cubic SnCr₆P in Pm-3, #200 by SevenNet-l3i5 (machine-learned potential) -> ΔHf -0.14 eV per atom
tetragonal Ga₄InHgSe₈ in P-42m, #111 by DFT (r2SCAN) -> ΔHf -0.57 eV per atom
C20H8N2S4 in P21/c, at 1 GPa by rVV10 -> volume 10.9 Å3/atom; vs measured: C20H8N2S4 (P21/c) at ambient pressure: volume 11.75 Å³/atom (173 K, diffraction)
W4Se5S3 in Cm, -1.5% uniaxial strain along [010] by r²SCAN+D3(BJ) -> volume 19.4 Å3/atom
hexagonal Cu₅Ag in P-62m, #189 by HISS -> lowest zone-center optical phonon frequency (negative if imaginary) 87.74 cm^-1
PbCd4Se5 in Imm2, -3% uniaxial strain along [001] by DFT (PBEsol) -> E_strained − E_unstrained 1.385 meV/atom, uniaxial stress σ (positive in tension) -0.428 GPa
CuAl2-type iron distannide, biaxial ε∥ = -1.6%, (001) plane by r²SCAN+rVV10 -> magnetic moment 0.62 μB per atom
rhombohedral Ga₄Mg₅Au in R-3m, #166 by DFT (PBEsol) -> lowest zone-center optical phonon frequency (negative if imaginary) 31.87 cm^-1
monoclinic Zr₂SrBaAs₄O₁₆ in C2/m, #12, shear strain of +3.6% between the [010] and [001] directions by DFT (r2SCAN) (remark: doubtful: the differences between the cells may be largely numerical noise or rounding) -> average electron effective mass 0.98 m0
Ru4NiCu3Al8 in Amm2 by BEEF-vdW (remark: doubtful: it includes the strain energy of another functional's geometry) -> ΔHf -0.55 eV per atom
tetragonal PtCoO₄ in I4₁md, #109, FM state by DFT (r2SCAN) -> volume 10.0 Å3/atom
monoclinic ordered ZnSe₀.₂Te₀.₈ in Cm, #8, +1% [001] uniaxial strain by DFT (LDA) -> volume 26.8 Å3/atom
delta-Al₃Pd₂, shear strain of +2.25% between the [0001] and [11-20] directions by BLYP -> near-Fermi-level density of states (DOS, window half-width ≈ 0.2 eV) 0.232 states/eV per atom
tetragonal Zn₂Mg₂SSe₃ in P-42₁m, #113 by hybrid DFT (HSE06) -> onset energy of strong light absorption (abs. coeff. 10/μm) 4.337 eV, reflectivity at 589 nm 15.27 %, n(589 nm) 2.283, optical extinction coefficient at a wavelength of 589 nm 0.000, n(193 nm) 2.987, optical extinction coefficient at a wavelength of 193 nm 1.524
chalcopyrite zinc germanium phosphide by DFT (r2SCAN) -> calculated band gap Eg 1.44 eV; vs measured: band gap 2.0 eV (single crystal, absorption edge and electroreflectance)
orthorhombic PdCaF₅ in Immm, #71 by DFT (r2SCAN) -> near-Fermi-level density of states (DOS, window half-width ≈ 0.2 eV) 0.149 states/eV per atom